Calculated properties

Formula & Space group & System & Theory & Volume [Å³ per atom] & experiment \\
\hline
skutterudite CoAs$_{3}$ & - & - & DFT (r2SCAN) & 17.2 & volume 17.26 Å³/atom (diffraction) \\
P & I4/mcm & - & r2SCAN+rVV10 & 16.6 & P (Cmce): volume 19.03 Å³/atom (293 K, diffraction) \\
SrNi$_{5}$Sb$_{3}$ & Cmcm & - & DFT (r2SCAN) & 17.8 & - \\
Rh2PbP2 & I4/mmm & - & DFT (r2SCAN) & 18.5 & - \\
CoTi$_{3}$S$_{6}$ & P$\bar{3}$1c & - & DFT (r2SCAN) & 17.1 & - \\
monoclinic ZnWO$_{4}$ & - & - & r2SCAN+rVV10 & 10.8 & volume 11.07 Å³/atom (293 K, diffraction) \\
CrF2 & P21/c & - & PBE0 & 13.3 & volume 12.96 Å³/atom (diffraction) \\
NiTeO$_{4}$ & P$\bar{4}$2$_{1}$m & - & r2SCAN+U & 10.9 & - \\
Cr$_{2}$AlC MAX phase & - & - & r2SCAN+rVV10 & 11.2 & - \\
NH$_{2}$Se$_{2}$Br$_{2}$ & P$\bar{1}$ & - & r2SCAN+D4 & 21.1 & - \\
CrNbN$_{2}$ & P$\bar{6}$m2 & - & DFT (PBE) & 9.8 & - \\
KInF$_{4}$ & Cmcm & - & DFT (r2SCAN) & 17.7 & - \\
LaCu$_{2}$ & P6/mmm & - & DFT (PBE) & 20.9 & volume 20.81 Å³/atom (diffraction) \\
Rh$_{3}$Pt$_{2}$Ge$_{3}$ & Pbam & spin-restricted & DFT (r2SCAN) & 14.9 & - \\
Sr$_{2}$MnFeSn$_{2}$ & P4/nmm & - & DFT (r2SCAN) & 27.4 & - \\
PbMo2O6 & P4/mmm & - & DFT (r2SCAN) & 13.1 & - \\